Calculated properties

According to r²SCAN, a S2Zr5(001) slab [C2/c, no. 15] (6.4 Å thick film) has a work function Φ of 3.49 eV.
According to r²SCAN, a F6PdZn(11-20) slab [R-3, no. 148] (7.5 Å thick film) has an E_surf of 0.81 J/m².
According to HSE06+D3(BJ), a neutral Li interstitial in RbO8 [P4/mmm] (36-atom cell) has a DOS near E_F (about ±0.4 eV) of 0.329 states/eV per atom.
At the r²SCAN level, Zr2Fe3Ge [P63/mmc] shows a lattice parameter a of 5.014 angstrom and a length of lattice vector c of 8.307 angstrom. When it is measured, a = 5.02, c = 8.169 Å (MgZn2 type).
According to r²SCAN, the (100) surface of Mg4NiO5 [C2/m] (8.6 Å film) has a mean nearest-neighbour (NN) spacing of 1.974 angstrom, a vertical distance between the film's topmost and bottommost nuclei of 7.488 angstrom and a separation of the closest pair of atoms of 1.879 angstrom.
According to r²SCAN, O2V [Pbca, no. 61] has a magnetic moment of 0.33 μ_B/atom.
At the r2SCAN+rVV10 level, a C2Hf2Ti(001) slab [C2/m, no. 12] (11.7 Å thick film) (remark: doubtful: it includes the strain energy of another functional's geometry) shows an E_surf of 2.41 J/m².
According to vdW-DF3-opt2, a 2D slab of BSe has a calculated widest band gap in the vicinity of the Fermi level of 2.651 eV and a calculated E_gap (HOMO-LUMO) of 2.651 eV.
At the r2SCAN+D3(BJ) level, Ta3Te2Se4 [Cm] shows a K_0 of 38 GPa.
At the GGA-PBEsol level, PtSeSn [Pca21, no. 29] shows a lattice parameter a of 6.275 angstrom, a unit-cell parameter b of 6.283 angstrom, a length of lattice vector c of 6.252 angstrom, a calculated density of 10.58 g cm⁻³, a mean nearest-neighbour (NN) spacing of 2.591 angstrom and a separation of the closest pair of atoms of 2.570 angstrom.
At the GGA-PBEsol level, a CaCu2Ga4Y(110) slab [Amm2, no. 38] (8.9 Å thick film) shows a work function Φ of 3.41 eV.
According to PET-OMAD-S (machine-learned potential), an Au2Ba8P(100) slab [C2/m, no. 12] (13.2 Å thick film) has an E_surf of 0.10 J/m².
According to MACE-MPA-0 (machine-learned potential), CdS [Cmc21, no. 36] has a V/N of 26.3 Å³/atom. In experiments on CdS (F-43m), the volume is 24.81 Å³/atom (diffraction).
According to rev-vdW-DF2, SbNS [P21/c] has a lattice parameter a of 8.606 angstrom, a unit-cell parameter b of 4.766 angstrom, a length of lattice vector c of 8.763 angstrom, a calculated density of 3.141 g cm⁻³, a mean nearest-neighbour (NN) spacing of 2.009 angstrom and a conventional-cell β of 99.06 deg.
At the GGA-PBEsol level, a CoNi2(0001) slab [P-3m1, no. 164] (18.0 Å thick film) shows a magnetic moment of 1.02 μ_B/atom.
According to PET-OMat-S (machine-learned potential), AgCuSe3Si [P1, no. 1] has a Cu2SiSe3–Ag2SiSe3 mixing energy (Cm endmembers as reference) of 2.582 meV per atom.
At the PET-OMat-S (machine-learned potential) level, a substitutional Cd impurity at the Mg site (CdMg) (6-fold site) in CaMg4Rh [Pmma, no. 51] (1 out of 16) shows a substitution energy E_sub of -0.06 eV.
At the HSE level, the (010) surface of CoPTe [P21/c] (11.5 Å film) shows an IP of 5.01 eV.
At the GGA-PBEsol level, a (101) surface slab of Co2Ni4Zr (around 11 Å in thickness, indices relative to the ordered structure's axes, outermost Ni exchanged for Pt) shows a magnetic moment of 0.53 μ_B/atom.
At the r2SCAN+D4 level, the (010) surface of RaMg2S3 [Immm] (7.8 Å film) shows an E_surf of 0.59 J/m².
According to HSE, a neutral Al-on-Y antisite defect (AlY) (site 2 of 2) in AlN6Sc3Y2 [Pm, no. 6] (24-atom supercell, referenced to the pure elements) (remark: doubtful: it includes the strain energy of another functional's geometry) has an E_form of 1.73 eV.
According to HSE06+D3(BJ), a neutral Ga self-interstitial (Ga_i) in Ga7InS3Se5 [P3m1, no. 156] (calculated in a cell of 48 atoms) has a calculated E_gap (HOMO-LUMO) of 0.000 eV.
At the r2SCAN+rVV10 level, B2Pd3 [R-3c, no. 167] (remark: doubtful: it includes the strain energy of another functional's geometry) shows a ΔE_f of -0.15 eV per atom.
According to HSE, a Hg3MgTe5Zn(11-20) slab [R3m, no. 160] (6.8 Å thick film) has an electron affinity χ of 3.71 eV.